DFT results

formula, symmetry, case, expt., theory, remark, result
NbW2CN2, Cm, -, -, GGA-PBEsol, -, density of states within about 0.2 eV of the Fermi energy 0.303 states/eV per atom; Voigt–Reuss–Hill shear modulus 249.9 GPa; Hill-averaged Young's modulus 616.5 GPa; direction-averaged ω_p 4.650 eV; directionally averaged resistivity–mean free path product 12.22 10⁻¹⁶ Ω m²; Poisson's ratio from the Hill-averaged bulk and shear moduli 0.233
tetragonal HgS (mercury sulfide), "P4_2/mnm, no. 136", -, "HgS (cinnabar, P3121): density = 8.19 g/cm³", r²SCAN, -, lattice constant a 7.199 Å; cell length c 4.221 Å; theoretical density 7.064 g/cm3; average distance from each atom to its closest neighbor 2.515 Å; average nearest-neighbor distance around S (CN = 4) 2.574 Å
β-Ga2O3, C2/m, -2.4% uniaxial strain along [100], "unstrained Ga2O3 (β, C2/m): thermal conductivity = 21 W/(m K)", r²SCAN, -, average κ_L at 300 K 17.12 W/m-K; average κ_L at 300 K (isotopically pure) 17.29 W/m-K
tetragonal Mo5TaZr2, "I4/mmm, no. 139", -, -, GGA-PBEsol, -, average volume per atom 16.8 Å^3/atom
orthorhombic CuLa2Zn, "Pmm2, no. 25", -, -, GGA-PBEsol, -, heat of formation -0.18 eV atom⁻¹
zinc-blende cadmium sulfide, -, -1.5% strain applied along the [111] axis, "unstrained CdS (zincblende, F-43m): band gap = 2.4 eV (300 K, direct)", QSGW, -, calculated energy gap 2.60 eV
monoclinic ordered Hf0.5Zr0.25Ti0.25SSe, "C2/m, no. 12", -, -, r²SCAN+rVV10, doubtful: it includes the strain energy of another functional's geometry, ΔH_mix relative to HfZrS2Se2 (P2/m) and HfTiS2Se2 (P2/m) 5.471 meV/atom
hexagonal NbPd3, "P6_3/mmc, no. 194", -, -, HSE, -, density of states within about 0.2 eV of the Fermi energy 0.420 states/eV per atom
trigonal PtSe6Sn2, "P-31m, no. 162", (0001)-plane biaxial strain: +1.5%, -, HSE, -, calculated energy gap 1.34 eV
BaLa2Co, R3m, -, -, HSE12s, -, density of states within about 0.2 eV of the Fermi energy 0.844 states/eV per atom; mean Fermi velocity ⟨v_F⟩ 3.213 10⁵ m/s
monoclinic Cd6S5Te, "Cm, no. 8", -, -, HISS, -, calculated energy gap 1.50 eV
kesterite Ag2S4SiZn, -, +1.6% strain applied along the [110] axis, -, PET-OMat-S (machine-learned potential), -, average volume per atom 21.4 Å^3/atom
trigonal ordered Ga2.5Al0.5NP2, "P3m1, no. 156", (11-20)-plane biaxial strain: -1.6%, -, GGA-PBEsol, -, E_strained − E_unstrained 5.585 meV/atom; mean in-plane stress σ_∥ (positive = tensile) -3.401 GPa
rhombohedral ordered CdSe0.5Te0.5, "R3m, no. 160", -, -, PET-MAD-S 1.6 (machine-learned potential), without LO-TO splitting, highest Γ-point phonon frequency 185 cm⁻¹
β-silicon nitride, -, (0001)-plane biaxial strain: +1%, unstrained Si3N4 (P63/m): volume = 10.42 Å³/atom (diffraction), PET-OMat-S (machine-learned potential), -, average volume per atom 10.8 Å^3/atom
monoclinic Cu2SeSnTe3Zn, "Cm, no. 8", (001)-plane biaxial strain: +1%, -, r²SCAN, -, frequency of the lowest Γ-point optical mode (negative values denote imaginary frequencies) 53.91 cm⁻¹
ZnMoO4, I41/a, -, -, LAK, -, average electron effective mass 1.11 m_e
trigonal As4Cu2Mg2Sr3, "P-3m1, no. 164", -, -, HSE, -, lattice constant a 4.339 Å; cell length c 15.93 Å; theoretical density 4.718 g/cm3; average distance from each atom to its closest neighbor 2.747 Å
rhombohedral ordered Sc0.4In0.4Al0.2N, "R-3m, no. 166", at p = 4.5 GPa, -, GGA-PBEsol, without LO-TO splitting, highest Γ-point phonon frequency 676 cm⁻¹
NbHfB2, Amm2, on the lattice of NbWB2, -, GGA-PBEsol, -, electron-phonon mass enhancement parameter λ 0.274; mean free path of electrons at 300 K 12.32 nm
cubic AgPdTi2, "Fm-3m, no. 225", keeping the Sc2PdAg lattice, -, r²SCAN, -, average distance from each atom to its closest neighbor 2.907 Å; mean bond length between the Ti site and its 8 nearest neighbours 2.907 Å
tetragonal PSr2, "I4_1/amd, no. 141", -, -, r²SCAN, doubtful, basal-plane ρ_e-ph at 300 K 351.6 μΩ-cm; phonon contribution to the c-axis resistivity at 300 K 284.8 μΩ-cm; electron-phonon mass enhancement parameter λ 0.578; mean free path of electrons at 300 K 1.672 nm
NiCu2, P-3m1, +2.25% uniaxial strain along [11-20], -, vdW-DF2, without LO-TO splitting, highest Γ-point phonon frequency 226 cm⁻¹
tetragonal CsLiTe, "P4/nmm, no. 129", -, -, GGA-PBEsol, doubtful, average electron effective mass 0.68 m_e